Simulation summary

According to HSE06, zinc-blende InP [F-43m] has a computed largest energy gap near the Fermi level of 1.379 eV and a computed occupied-unoccupied gap of 1.379 eV. Experiment gives it a band gap of 1.35 eV (300 K). According to HSEsol, the (100) surface plane of gallium arsenide (GaAs) [P42/mnm, #136] (6.9 Å film) has an E_vac − E_CBM of 4.09 eV. As measured, GaAs (F-43m) has an electron affinity of 4 eV (single crystal, (100) face, photoemission yield spectroscopy). According to PBEsol, the (10-10) surface plane of Sc2Pd3Al [P-3m1, #164] (11.7 Å film) has a specific surface energy of 1.62 J/m2. At the PBEsol level, neutral Na on the At site in Cs2NaLuAt6 [Fm-3m, #225] (30-atom cell, from the pure elements) shows a defect formation energy of 3.22 eV. At the SOGGA level, the (100) surface plane of NbW2Mo8 [C2/m, #12] (16.8 Å film) shows an electron work function of 4.04 eV. According to HSE06, the (010) surface of SrCaMgP2 [Cmc21] (8.2 Å film) has a computed minimum direct energy gap of 1.475 eV. According to r2SCAN+SOC, TiAuAl [F-43m, #216] has a directionally averaged hole effective mass (harmonic mean) of 1.166 m_0. According to r2SCAN0, MgHgPb2P4 [I-4, #82] has a computed bandgap of 1.12 eV. At the PBEsol+D3(BJ) level, a neutral As vacancy (8-fold site) in Sr2CdAs2 [Cmc21] (30-atom cell) (remark: doubtful: a missing or small moment may come from starting with too little spin, or none) shows a total magnetic moment per cell of 0.000 Bohr magnetons and a maximum site-projected spin moment of 0.000 Bohr magnetons. According to MS1, HfZr2V2N5 [R-3m, #166] (remark: not the ground state; doubtful) has a N(E) within ~0.4 eV of E_F of 0.548 states/eV per atom. According to LDA, the (11-20) surface plane of NaRhS2 [P-3m1, #164] (5.4 Å film) (remark: doubtful: it includes the strain energy of another functional's geometry) has a specific surface energy of 1.17 J/m2. According to DD-RSH-CAM, P substituting for O (site 1 of 2) in LuH2O2Cl [Pnma, #62] (1 in 16) has a computed occupied-unoccupied gap of 2.992 eV and a total magnetic moment per cell of 1 Bohr magnetons. According to TASK, PdNiF6 [R-3, #148] has a net spin moment of 0.25 μ_B/atom. Measurements on it find a saturation moment per atom of 0.177 μB (LiSbF6 type, 4.2 K, magnetization vs 1/H). According to SevenNet-0 (machine-learned potential), Pt4S6TeSe [Cm, #8] (remark: doubtful: it includes the strain energy of another functional's geometry) has an alloy formation enthalpy from the Pm parent compounds Pt2S3Se and Pt2S3Te of -2.685 meV atom⁻¹. At the r2SCAN level, CdZnSSe [Pmn21, #31] shows a V/N of 24.0 A^3/atom. At the HSE06 level, Se substituting for Te in KMgTlSiTe4 [I222] (1 in 16) shows a unit cell dimension a of 7.061 angstrom, a cell parameter along the b axis of 8.546 angstrom, a unit-cell parameter c of 8.632 angstrom, an average nearest-neighbor distance at the 2-coordinate dopant site of 2.452 angstrom and a change in cell volume per atom of -0.663 %. At the r2SCAN+D3(BJ) level, In3GaTe2Se2 [Cm, #8] (remark: doubtful: the gap is so narrow that the bands may be inverted) shows an electron effective mass of 0.13 m_0. According to r2SCAN+D3(BJ), the (110) surface of Hf5In3 [P4/mmm] (6.5 Å film) has a N(E) within ~0.2 eV of E_F of 1.119 states/eV per atom. According to HSE06, the (110) surface plane of RuNi2Cu2Al5 [P4/mmm, #123] (4.2 Å film) has a computed bandgap of 0.00 eV. At the r2SCAN level, a neutral vacancy on the Pt sublattice (next to 6 Cu and 6 Pt) in Pt7Cu2 [P-31m, #162] (27-atom cell, Pt-rich) shows a defect formation energy of 1.20 eV. According to MACE-MPA-0 (machine-learned potential), the (100) surface plane of Zr4NS [I41md, #109] (7.9 Å film) has a specific surface energy of 1.41 J/m2. According to PBEsol, a neutral vacancy on the B sublattice (site 1 of 2) in InAl3B2P6 [P3m1, #156] (36-atom cell, from the pure elements) (remark: doubtful) has a defect formation energy of 1.55 eV. At the OFR2 level, a 2D sheet of Y2OBr2 [C2/m, #12] (2 layers) shows an E_vac − E_CBM of 4.14 eV. At the r2SCAN level, neutral La on the Au site (12-fold site) in LaAu9Zn3 [P-1, #2] (26-atom cell, from the pure elements) shows a defect formation energy of -0.28 eV. At the HSE06 level, the (010) surface plane of PdAuAg4 [C2/m, #12] (6.1 Å film) shows a computed bandgap of 0.00 eV. According to PET-MAD-S 1.6 (machine-learned potential), BaScAuSe3 [P21/m] has a V/N of 26.0 A^3/atom. At the OFR2 level, Si substituting for As (site 6 of 6) in GaAlBAs3 [Pm, #6] (1 in 24) (remark: doubtful: it includes the strain energy of another functional's geometry) shows a substitutional energy of 0.88 eV. At the HSE06 level, Ba2CaLa3Ge3Sn3 [C2, #5] shows a N(E) within ~0.4 eV of E_F of 0.579 states/eV per atom. According to PBEsol, a (0001) film of Rh2In3 (about 11 Å thick, with Ga for the outermost In) has an avg. NN distance r_NN of 2.620 angstrom, an out-of-plane distance between the outermost atoms of 8.756 angstrom and a distance from a substituted site to the nearest host atom in the film of 2.487 angstrom. According to PBEsol, the (001) surface plane of rock-salt tantalum carbide [Fm-3m, #225] (8.9 Å film) has an electron work function of 3.60 eV. In the lab, it shows a work function of 4.3 eV ((001) face, experiment quoted from Aizawa). At the PET-OMat-S (machine-learned potential) level, Ca2SnTe3 [P-3m1, #164] shows a compression modulus of 37 GPa. According to HSE06, CaAgBi [Cmc21, #36] has a computed occupied-unoccupied gap of 0.122 eV.